Calculated properties

revTPSS gives ordered Ta0.5Nb0.5N (P3m1, No. 156) (under 20 GPa pressure) a computed band gap of 0.00 eV.
PBE0@PBE predicts that Pb3HfZr2O9 (Cmmm) has a computed band gap of 4.17 eV.
r2SCAN gives Ge2 S2 Sc2 Te3 (Cm, No. 8) (under 6 GPa pressure) a computed band gap of 0.44 eV.
WC gives ordered LiTa0.5Nb0.5O3 (R3, No. 146) a computed band gap of 3.46 eV.
Measurements on unstrained Se (grey (trigonal), P3121) find a band gap of 1.8 eV. r2SCAN+D3(BJ) gives trigonal elemental selenium (P3_121, No. 152) (ε = +2% along [11-20], all other strain components zero) a computed band gap of 1.14 eV.
In the lab, unstrained Bi2 Cl1 O4 Y1 (P4/mmm) shows a band gap of 2.5 eV (powder, diffuse reflectance). PBE gives Bi2 Cl1 O4 Y1 (P4/mmm, No. 123) (ε_[001] = +0.75%, uniaxial) a computed band gap of 1.48 eV.
In the lab, LaAlO3 (perovskite, R-3c) shows a band gap of 5.6 eV. HSEsol gives lanthanum aluminium oxide (R3, No. 146) a computed band gap of 5.47 eV.
optB88-vdW predicts that Co4 Fe1 Ni1 (P3m1, No. 156) (biaxial ε_∥ = -0.5%, (0001) plane) has a computed band gap of 0.00 eV.
In the lab, unstrained SnSe2 (P-3m1) shows an optical gap of 1.21 eV (300 K, piezoreflectance). HSE06+D3(BJ) predicts that 1T-stannic selenide (biaxial ε_∥ = -1%, (0001) plane) has a computed band gap of 1.04 eV.
PBE predicts that Al2 Ba1 O6 Ti1 (R32, No. 155) has a computed band gap of 1.59 eV.
LDA (VWN) predicts that alpha-beryllium diiodide (Ibam, No. 72) has a computed band gap of 3.76 eV.
TPSS predicts that indium monoiodide (Pm-3m, No. 221) has a computed band gap of 0.77 eV.
GW (G0W0 from PBE) predicts that cubic sodium monosulfide (biaxial ε_∥ = +1.6%, (001) plane) has a computed band gap of 4.05 eV.
HSE06@PBE predicts that ordered Ga0.5Al0.5P0.5As0.5 (R3m, No. 160) (biaxial ε_∥ = +1%, (11-20) plane) has a computed band gap of 1.85 eV.
rev-vdW-DF2 predicts that Al1 B7 N8 (Pmm2, No. 25) has a computed band gap of 2.61 eV.
HSE06 predicts that ScGa2AlN4 (P3m1) (+3.6% biaxial strain in the (0001) plane) has a computed band gap of 3.11 eV.